Task: estimate the hybrid DFT (HSE06) result for Al4PAsSb2 (Cm).
Answer: effective mass of electrons 0.16 m0

Q: What does PBEsol+DMFT give for TaIrCoAl (P4mm)?
A: The largest local d moment surviving at long times in the paramagnet is 0.174 Bohr magnetons, the largest instantaneous d-shell moment m_inst is 1.402 Bohr magnetons and the quasiparticle mass enhancement is 1.170.

Q: What does Stillinger-Weber (force field) give for HgCd6S6Se (R3m)?
A: The lowest zone-center optical phonon frequency (negative if imaginary) is 33.16 cm-1.

Task: estimate the SCAN+rVV10 result for PtIrScZn (F-43m).
Answer: average volume per atom 14.8 A^3/atom

Q: What does hybrid DFT (HSE06) give for Mn4MgSe2Te3 (I-4m2)?
A: The maximum site-projected spin moment is 4.703 Bohr magnetons.

Task: estimate the DFT (PBEsol) result for CdPbSSe (P3m1).
Answer: directional harmonic mean hole mass ⟨1/m_h*⟩⁻¹ 0.690 m0, Voigt–Reuss–Hill shear modulus 16.27 GPa, VRH Young's modulus 43.95 GPa, elastic stiffness c11 75.87 GPa and elastic stiffness c12 34.40 GPa

Task: estimate the HISS+SOC result for Au3Pt (C2/m).
Answer: calculated band-gap energy 0.00 eV

Task: estimate the DFT-LDA result for WScB2 (Amm2).
Answer: average volume per atom 10.9 A^3/atom

Q: What does DFT-LDA give for Cd2RhMg3 (P4/mmm) (using the Mg3RhAg2 cell parameters)?
A: The calculated band-gap energy is 0.00 eV.

Q: What does HISS give for AlFe4VSi2 (R-3m) (under biaxial strain of -2.25% in the (10-10) plane)?
A: The average volume per atom is 10.0 A^3/atom.

Task: estimate the TPSS result for NaSr2CsCl6 (R3) (remark: doubtful: it includes the strain energy of another functional's geometry).
Answer: formation energy from the elements -2.29 eV per atom

Task: estimate the rVV10 result for WSeTe (Pm).
Answer: lowest zone-center optical phonon frequency (negative if imaginary) 78.84 cm-1

Q: What does hybrid DFT (HSE06) give for RbCl2 (C2/m)?
A: The lowest zone-center optical phonon frequency (negative if imaginary) is 31.04 cm-1.

Q: What does DFT (PBEsol) give for BaCrNiAs2 (I-4m2) (+1.2% biaxial strain in the (100) plane)?
A: The electronic DOS in a window of about ±0.2 eV centered on the Fermi energy is 0.521 states/eV per atom, the spin polarisation of the electronic states near the Fermi level is 55.42 %, the maximum site-projected spin moment is 2.091 Bohr magnetons, the total energy per atom referenced to zero strain is 2.418 meV atom⁻¹ and the avg. in-plane stress (+ = tension) is 1.608 GPa.

Q: What does r²SCAN+D3(BJ) give for Sn3TiS3Se5 (P3m1) (uniaxial strain ∥ [1-100]: +0.8%) (remark: doubtful; without LO-TO splitting)?
A: The highest optical phonon frequency at Γ is 335 cm-1.

Task: estimate the BEEF-vdW result for LiCsGeF6 (P312) (under biaxial strain of -1.5% in the (0001) plane).
Answer: total energy per atom referenced to zero strain 1.847 meV atom⁻¹ and avg. in-plane stress (+ = tension) -0.831 GPa

Q: What does DFT (r2SCAN) give for BaIn2TeSe3 (C2) (-3% biaxial strain in the (100) plane)?
A: The total energy per atom referenced to zero strain is 9.454 meV atom⁻¹ and the avg. in-plane stress (+ = tension) is -1.597 GPa.

Task: estimate the DFT-LDA result for Sn6GeSi3 (R3m) (remark: doubtful: the k-mesh, or the interpolation on it, may be too coarse).
Answer: electronic DOS in a window of about ±0.2 eV centered on the Fermi energy 0.143 states/eV per atom

In experiments on Ag3PS4 (Pmn21), the volume is 21.32 Å³/atom (diffraction).
Q: What does DFT-LDA give for Ag3PS4 (P-43m)?
A: The average volume per atom is 20.2 A^3/atom.

Q: What does DFT (r2SCAN) give for Li2KF3 (I4/mmm) (using the RbLi2F3 cell parameters)?
A: The calculated E_g^dir is 7.885 eV.

Q: What does MACE-MPA-0 (machine-learned potential) give for Ga2Pd2CaSr (P-3m1) (using the SrCaAu2Ga2 cell parameters)?
A: The lowest zone-center optical phonon frequency (negative if imaginary) is 58.56 cm-1.

Q: What does PET-OMat-S (machine-learned potential) give for Mg3CuNi2 (P-3m1)?
A: The formation energy from the elements is -0.12 eV per atom.

Q: What does DFT (PBEsol) give for AuNbTi (P4/nmm) (uniaxial strain ∥ [100]: +2.4%)?
A: The average volume per atom is 16.9 A^3/atom.

Task: estimate the r²SCAN+D3(BJ) result for PtZrHfS6 (P3m1) ((0001) plane strained biaxially by +2.25%, remaining dimensions unchanged).
Answer: ⟨d_NN⟩ 2.515 Å, minimum first-shell distance around Hf 2.555 Å and maximum distance from Hf to its first-shell neighbors 2.556 Å

Task: estimate the DFT (r2SCAN) result for In9ZrHf2 (Fmmm).
Answer: average nearest-neighbor distance around Hf (CN = 12) 3.165 Å

Experiment gives CaF2 (Fm-3m) a shear modulus of 42.4 GPa (fluorite, 298 K, isotropic average), a Young's modulus of 98.6 GPa (298 K, Irtran 3), a C11 of 163.57 GPa (single crystal), a C12 of 44 GPa (single crystal, 298 K, adiabatic) and a C44 of 33.7 GPa (single crystal, 298 K, adiabatic).
Q: What does PET-OMAD-S (machine-learned potential) give for fluorite calcium difluoride (starting from the Immm structure)?
A: The Voigt–Reuss–Hill shear modulus is 43.40 GPa, the VRH Young's modulus is 110.8 GPa, the elastic stiffness c11 is 164.7 GPa, the elastic stiffness c12 is 41.67 GPa, the elastic stiffness c44 is 34.27 GPa and the total energy relative to the CaF₂-type structure is -0.04 meV atom⁻¹.

Q: What does DFT (r2SCAN) give for Zn2CdTe3 (P31m)?
A: The lowest zone-center optical phonon frequency (negative if imaginary) is 36.64 cm-1, the Tr(κ_L)/3 at 300 K is 5.718 W/m-K, the basal-plane (⊥ c) lattice thermal conductivity at T = 300 K is 5.694 W/m-K, the κ_ph ∥ c at 300 K is 5.766 W/m-K and the isotopically pure lattice thermal conductivity κ_pure at 300 K, averaged over x, y and z is 5.839 W/m-K.

Task: estimate the DFT (PBEsol) result for KN3 (R-3m).
Answer: directional harmonic mean hole mass ⟨1/m_h*⟩⁻¹ 2.176 m0, Voigt–Reuss–Hill shear modulus 4.39 GPa, VRH Young's modulus 12.21 GPa, elastic stiffness c11 22.28 GPa and elastic stiffness c12 10.64 GPa

Q: What does hybrid DFT (HSE06) give for InNaAg2Br4 (P2/m) (using the K2NaInBr4 cell parameters)?
A: The calculated E_g^dir is 3.323 eV.

Q: What does r²SCAN+D3(BJ) give for β-gallium monoselenide (uniaxial strain ∥ [1-100]: +0.75%)?
A: The lowest zone-center optical phonon frequency (negative if imaginary) is 17.61 cm-1.

Task: estimate the r²SCAN+rVV10 result for BiRuTa (F-43m).
Answer: effective mass of electrons 0.21 m0

Q: What does optPBE-vdW give for Ge3Sc2Se2Te4 (R3m)?
A: The average volume per atom is 28.4 A^3/atom.